First-principles data

vdW-DF-cx predicts that MnPt4Ni5(101) surface (P4/m, tetragonal) (9.2 Å film) has a work function Φ of 4.60 eV.

PET-OMat-S+D3(BJ) (machine-learned potential) gives Sr4Zn2As2BiSb (Cm, monoclinic) a G_VRH of 26.18 GPa, a modulus of elasticity (Hill average) of 63.62 GPa, a maximum zone-centre phonon frequency ω_max of the modelled cell of 222.7 1/cm, a ΔE_mix vs. Cmc21 Sr2ZnAsBi and Cmc21 Sr2ZnAsSb of 0.902 meV/atom, a Poisson's ratio (Voigt–Reuss–Hill average) of 0.215 and a longitudinal acoustic velocity (polycrystalline average) of 3.656 km s⁻¹.

TPSS predicts that the point defect Sn_i[0] in SnGe4Si7 (P3m1, trigonal) (36-atom cell, from the pure elements) (remark: doubtful: it includes the strain energy of another functional's geometry) has an energy of formation of 2.70 eV.

DFT-PBEsol predicts that the point defect Ga_i[0] in CsGaS3 (P2_1/c, monoclinic) (40-atom cell) has a theoretical largest eigenvalue gap in the neighborhood of the Fermi level of 1.177 eV and a theoretical gap between the highest occupied and lowest unoccupied levels of 0.211 eV. Experiment gives CsGaS3 (P21/c) an optical gap of 2.78 eV (at an unstated temperature, by diffuse reflectance spectroscopy, on a powder).

DFT-PBEsol gives Y substituting for Nd in NdPt5 (P6/mmm) (1 in 6) a density of states within about 0.4 eV of the Fermi energy of 1.452 states/eV per atom, a spin polarization ratio near the Fermi energy of 56.51 %, a total spin magnetic moment of the cell of 15.64 μ_B and a maximum site-projected spin moment of 3.171 μ_B.

DFT (LDA) gives a (100) slab of SrPd2Si2 (about 8 Å thick, with Pt for the outermost Pd) a work function Φ of 4.06 eV.

DFT-PBEsol gives Sc2Ru3Al (Cmmm) a Debye temperature ΘD from the average sound velocity of 399.0 K.

DFT-PBEsol predicts that Hf4CN(110) surface (I4_1md, tetragonal) (8.0 Å film) has a theoretical Eg of 0.00 eV.

DFT-HSE06 gives NbNi(110) surface (P4/mmm, tetragonal) (9.6 Å film) (remark: doubtful: it includes the strain energy of another functional's geometry) a specific surface energy of 2.36 J m-2.

evGW0@r2SCAN gives the point defect Fe_Ga in hexagonal YGaO3 (P6_3cm, hexagonal) (1 in 6) (remark: doubtful) a theoretical largest eigenvalue gap in the neighborhood of the Fermi level of 4.124 eV.

SevenNet-0 (machine-learned potential) predicts that Ti3MoGa2 (P4/mmm, tetragonal) has a G_VRH of 20.76 GPa, a modulus of elasticity (Hill average) of 59.09 GPa, an elastic constant C11 of 146.0 GPa, an elastic constant C12 of 128.9 GPa, an elastic constant C13 of 111.4 GPa and an elastic constant C33 of 156.8 GPa.

DFT-r2SCAN predicts that MoRh5Ga4(110) surface (P4/mmm, tetragonal) (8.1 Å film) has a specific surface energy of 1.71 J m-2.

HISS predicts that the point defect Bi_Pt in B20 PtAl (1 in 16) has a density of states within about 0.4 eV of the Fermi energy of 0.184 states/eV per atom.

HSEsol gives Ti2NbGe6(001) surface (C222, orthorhombic) (6.7 Å film) (remark: doubtful: it includes the strain energy of another functional's geometry) a specific surface energy of 1.99 J m-2.

DFT-PBEsol gives KCdSbCl6 (P312, trigonal) (remark: doubtful) an electron effective mass m* of 1.05 m0.

DFT-r2SCAN predicts that Mn substituting for As (6-fold site) in As2Se3 (C2/m) (1 in 12) (remark: doubtful: it includes the strain energy of another functional's geometry) has a substitutional energy of -1.52 eV.

DFT-r2SCAN predicts that HfAg7Au (Imm2) has a density of states within about 0.4 eV of the Fermi energy of 0.500 states/eV per atom and a ΔE_mix vs. I4/mmm HfAu8 and I4/mmm HfAg8 of -15.30 meV/atom.

DFT (LDA) gives the point defect Cu_Mo in ZrMo2O8 (P-3m1, trigonal) (16.7% Cu) a total spin magnetic moment of the cell of 5 μ_B and a maximum site-projected spin moment of 1.440 μ_B.

DFT-r2SCAN gives ordered PbSnS0.5Te0.75Se0.75 (P2/m, monoclinic) an average distance between Se and its 6 nearest neighbours of 3.110 Å and an average distance between Te and its 6 nearest neighbours of 3.134 Å.

DFT-HSE06 gives the (110) surface of Rb2HgO2 (I4/mmm) (5.8 Å film) a VBM depth below vacuum of 4.54 eV.

DFT-HSE06 gives Ag2HgSeI2 (Cmc2_1, orthorhombic) a direction-averaged hole mass mh (harmonic mean) of 2.321 m0.

DFT-r2SCAN predicts that Cs2SrSn2S4 (C2/m, monoclinic) has a direction-averaged hole mass mh (harmonic mean) of 0.673 m0.

rVV10 gives the (100) surface of CaRh2GeP (I4mm) (10.1 Å film) a density of states within about 0.2 eV of the Fermi energy of 0.550 states/eV per atom.

B3PW91 gives Ga6TeSe5 (P3m1) a theoretical largest eigenvalue gap in the neighborhood of the Fermi level of 1.892 eV and a theoretical gap between the highest occupied and lowest unoccupied levels of 1.892 eV.